First-principles data

Q: What does r2SCAN meta-GGA give for TlBiS2 [R-3m] (+1.5% biaxial strain in the (0001) plane)?
A: The volume is 27.6 Å³/atom.
In the lab, unstrained TlBiS2 (R-3m) shows a volume of 26.59 Å³/atom (295 K, diffraction).

Q: What does HSE06 hybrid DFT give for C1 Ge1 Si2 [P-6m2, no. 187] (at 4 gigapascals)?
A: The calculated band gap is 0.00 eV.

Task: estimate the rev-vdW-DF2 result for I1 P1 Sn2 [Pmc2_1, no. 26] (-2.25% equibiaxial strain in (100)).
Answer: lattice constant a 4.160 Å, lattice constant b 4.959 Å, lattice constant c 11.77 Å, density 5.406 g/cm³, mean distance to the nearest neighbour 2.732 Å and shortest distance from Sn to its first shell of neighbours 2.530 Å

Q: What does PET-OMat-S (machine-learned potential) give for Al2 N1 P1 [P3m1, no. 156] (remark: without LO-TO splitting)?
A: The top optical phonon is 628 cm-1.

Task: estimate the DFT (PBEsol) result for calcite-type ZnCO3 (at 10 gigapascals).
Answer: change in volume -6.556 %

Task: estimate the PBE+D3(BJ) result for Se1 Te1 Ti1 [P3m1, no. 156].
Answer: elastic constant C33 55.58 GPa and elastic constant C44 22.14 GPa

Q: What does DFT-LDA give for Sb2Te3 [R-3m] (+1.5% biaxial strain in the (0001) plane)?
A: The energy relative to the unstrained cell is 3.236 meV/atom and the mean in-plane stress, positive in tension is 1.075 GPa.

Task: estimate the r2SCAN meta-GGA result for LaB6 [Pm-3m] (at 8 GPa).
Answer: density of states within about 0.2 eV of the Fermi level 0.117 states/eV per atom

Q: What does optB86b-vdW give for a sheet of Bi2As2SeTe5 (remark: doubtful)?
A: The electron affinity is 4.42 eV.

Q: What does r2SCAN meta-GGA give for Sc6In2CN [Fm-3m]?
A: The calculated band gap is 0.00 eV.

Task: estimate the HSE06 hybrid DFT result for ilmenite CdTiO3 [R-3].
Answer: calculated band gap 4.67 eV
Experiment gives CdTiO3 (R-3) a band gap of 4.03 eV (film, 174.85 nm, UV-Vis transmission).

Q: What does EAM (force field) give for Mo1 W1 [Ama2, no. 40] ([010] axis strained uniaxially by +1.2%)?
A: The volume is 16.6 Å³/atom.